DFT results

1. WVSe₂Te₂ (P6̄m2), ferromagnetic: rev-vdW-DF2 volume 22.5 Å³/atom
2. rock-salt LiBr (Fm-3m), at 1.5 GPa: DFT-PBE volume 20.0 Å³/atom; vs experiment: LiBr (Fm-3m) at ambient pressure: volume 20.81 Å³/atom (diffraction)
3. In6P3AsSb2 (Pm): SevenNet-0 (machine-learned potential) volume 30.1 Å³/atom
4. Mg₂TlAlCl₈ (Cmmm), at 0.5 gigapascals: DFT-PBEsol volume 23.8 Å³/atom
5. VFe (Pm3̄m): DFT (LDA) volume 11.1 Å³/atom; vs experiment: volume 12.32 Å³/atom (diffraction)
6. MoTi₃Si₂Ge₂ (Pmm2): PET-OMAD-S (machine-learned potential) volume 14.9 Å³/atom
7. Co₅Pd (P3̄m1), -0.8% axial strain in the [11̄00] direction: DFT-PBEsol volume 11.2 Å³/atom
8. ordered Ga₀.₅Al₀.₅N (R3̄m), at 12 gigapascals: PET-MAD-S 1.6 (machine-learned potential) volume 8.4 Å³/atom
9. MgCdPbGeO₆ (R3): PET-OMat-S (machine-learned potential) volume 12.1 Å³/atom
10. Ba₂ZrTiO₆ (P4/mmm), (110) plane strained biaxially by +3%: rigid-ion Morse (force field) volume 14.3 Å³/atom
11. ordered Zn₀.₅Cd₀.₅ (Fd3̄m): PET-OMat-S (machine-learned potential) volume 19.5 Å³/atom
12. W₂Ta₂Ge₃Si₅ (Pm): DFT (r2SCAN) volume 14.5 Å³/atom
13. BaSiO₃ (Amm2), (001) plane strained biaxially by -1%: RPBE volume 13.9 Å³/atom
14. ZnSnO2 (P4/nmm): rev-vdW-DF2 volume 17.1 Å³/atom
15. TaNbMo₂Al₁₂ (Pmmm): DFT (r2SCAN) volume 15.3 Å³/atom
16. ordered In₀.₅Ga₀.₅S (P3m1): MACE-MPA-0+D3(BJ) (machine-learned potential) volume 24.2 Å³/atom
17. FePt₂Mn (Pmmm), -3% axial strain in the [010] direction: DFT-PBEsol volume 13.5 Å³/atom
18. YInN₂ (P4/mmm), -2% axial strain in the [110] direction: DFT-PBE volume 13.8 Å³/atom
19. BeNi (Pm-3m): LAK volume 8.9 Å³/atom
20. AgIn (Pm-3m): MACE-MPA-0 (machine-learned potential) volume 21.3 Å³/atom
21. Sr₃NiIrO₆ (R3̄c): CHGNet 0.3.0 (machine-learned potential) volume 13.8 Å³/atom
22. Ga₂Al₂SnO₈ (C2/m), +2% axial strain in the [001] direction: revPBE volume 11.7 Å³/atom
23. Lu (P6₃/mmc): CHGNet 0.3.0 (machine-learned potential) volume 29.9 Å³/atom; vs experiment: volume 29.50 Å³/atom (diffraction)
24. CoPd₂Au₂Cu (Pm), (001) plane strained biaxially by -1%: DFT-PBE volume 15.0 Å³/atom